DFT results

vdW-DF-cx predicts that L10 CoNi (space group P4/mmm) (external pressure of 15 GPa) has an average DOS within approximately ±0.2 eV of the Fermi level of 1.070 states/eV per atom, a Fermi-surface average of v$_F$ of 3.465 10⁵ m/s, a degree of spin polarisation around E$_F$ of -71.36 % and a maximum site-projected spin moment of 1.549 μB. When CoNi (alloy, Fm-3m) at ambient pressure is measured, the ordered moment is 1.8 μB (for Co, neutron diffuse scattering).